Calculated properties

We ran r2SCAN on Nb3AlC2N2 in P3m1 and found that its volume per atom is 13.0 Å^3/atom. We ran r2SCAN on SnHfO3 in R3m, no. 160 and found that its volume per atom is 14.4 Å^3/atom. We ran WC on YCu4Ag in F-43m, no. 216 and found that its volume per atom is 14.5 Å^3/atom. In experiments on GaN (P63mc), the volume is 11.52 Å³/atom (diffraction). When GaN is calculated with GFN1-xTB (tight binding), the volume per atom is 13.0 Å^3/atom.